Computed values

[r²SCAN] (1 2 1) Nd₃Mg₄Ga₄ surface (Immm) (remark: on (121), next to Ga and Nd): r2SCAN H₂* dissociation barrier = 0.04 eV, r2SCAN energy of H₂ fragments coadsorbed on neighboring sites = -0.95 eV, r²SCAN transition state energy for dissociative chemisorption of H₂ = -0.21 eV
[r²SCAN+rVV10] KHg(NO₃)Br₂ (P6₃/mmc): mass density = 4.20 g/cm3, cohesive energy E_c = 3.09 eV/atom
[r²SCAN] Pt₂CuIn (P4/mmm): net magnetization = 0.0 μ_B/atom
[r²SCAN] HgCdTe₂ (P-4m2): net magnetization = 0.0 μ_B/atom
[r²SCAN+rVV10] Cd₃₁Be₈NbTe₄₀ (P1): formation energy per atom = -0.5 eV/atom
[r²SCAN] UPtSn (P-62m): largest local moment = 2.52 μ_B, magnetization = 0.00 T, unsigned degree of spin polarisation at E_F = 0.00 %, energy gain of the FM state over the most stable alternative spin configuration = -8 meV per magnetic atom
[r²SCAN+rVV10] Y6GaTe2S3 (C2/m): compression modulus = 77 GPa
[r²SCAN] Mo₁₆CoNi₃₁ (Fmm2): mass density = 9.82 g/cm3, energy relative to competing phases = 11 meV/atom, cohesive energy E_c = 5.02 eV/atom, N(E_F) = 0.67 per eV per atom
[r²SCAN+rVV10] CdSe (P4/nmm), (001) surface: ionization energy = 6.3 eV [expt.: CdSe (P63mc): ionisation energy = 6.62 eV (photoemission)]
[r²SCAN] Cd₂AsBr (I-42d): net magnetization = 0.0 μ_B/atom
[r²SCAN] HfMoN (P4/nmm): mass density = 12.15 g/cm3, energy relative to competing phases = 35 meV/atom, cohesive energy E_c = 6.87 eV/atom, N(E_F) = 0.35 per eV per atom
[HSE] Co2SiO4 (Fd-3m) (remark: the magnetic order is undecided): net magnetization = 0.9 μ_B/atom
[r²SCAN] Y3AgN (Imma), (101) surface: γ_surf = 1.2 J/m^2
[HSE] CsNdZnTe₃ (Cmcm): average volume per atom = 39 A^3/atom [expt.: volume = 36.83 Å³/atom (153 K, diffraction)]
[r²SCAN+rVV10] A15 Nb₃Ir: average volume per atom = 17 A^3/atom [expt.: volume = 16.89 Å³/atom (diffraction)]
[HSE] orthorhombic perovskite BiInO₃ (Pna2₁): n-type Fermi surface complexity factor N_v*K* from HSE06 = 2.4, HSE06 electron effective mass along the lightest direction = 1.24 m_0, effective mass m* of electrons along the axis of largest mass from the HSE06 hybrid functional = 5.79 m_0, minimum vertical separation between the two lowest conduction bands near the CBM (HSE06) = 0.00 eV, assured electron complexity factor (HSE06) = 2.3, assured electron DOS mass m_de calculated with the HSE06 hybrid functional = 3.39 m_0
[HSE] BaAl₂Se₄ (Cccm): theoretical minimum direct energy gap = 4.14 eV, theoretical band-gap energy (incl. SOC) = 3.90 eV
[r²SCANh] Zn8Ga15SbO32 (R-3m): theoretical bandgap = 1.9 eV
[r²SCAN+U] gamma-Fe₂WO₆: mass density = 6.82 g/cm3, energy relative to competing phases = 10 meV/atom
[r²SCAN] (1 0 0) Mn₃Fe surface (Pmmm): γ_surf = 1.8 J/m^2
[r²SCAN] Al₃BC (P6₃cm): shear modulus of elasticity = 140 GPa, Young's modulus E = 321 GPa
[HSE06+D3] Bi₄As₂Se₃ (P-3m1): average volume per atom = 27 A^3/atom
[r²SCAN] (0001) LiPd surface (P-6m2): γ_surf = 1.0 J/m^2
[r²SCAN+U] BaCo₃(P₂O₇)₂ (P2₁/c): free energy of adsorption ΔG_ads of OH = 1.70 eV, overpotential for the oxygen evolution reaction (OER) = 0.82 V, reaction Gibbs energy ΔG of the OH-to-O step = 2.05 eV, absolute deviation of the OH* → O* reaction free energy from 1.6 eV = 0.45 eV
[r²SCAN] Mo₅As₄ (I4/m): theoretical bandgap = 0.0 eV
[r²SCAN] A15 Ti3Ir (Pm-3n): mass density = 8.90 g/cm3, energy relative to competing phases = -29 meV/atom, cohesive energy E_c = 5.91 eV/atom, N(E_F) = 0.94 per eV per atom
[r²SCAN+U] Y₁₆VMo₁₅O₄₈ (P-1): compression modulus = 185 GPa
[r²SCAN] SrCaGe (P4/nmm): net magnetization = 0.0 μ_B/atom
[r²SCAN+rVV10] Fe₂Co₁₃ (P-1): shear modulus of elasticity = 85 GPa, Young's modulus E = 225 GPa
[r²SCAN+D4] (0 2 3) AgHgBr₃ surface (P2₁/m) (remark: perhaps lowered by a distortion): γ_surf = 0.2 J/m^2
[r²SCAN] Mn3Au11 (C2/m): formation energy per atom = -0.2 eV/atom
[r²SCAN] Mg₅Ag₃ (Im-3m): average volume per atom = 19 A^3/atom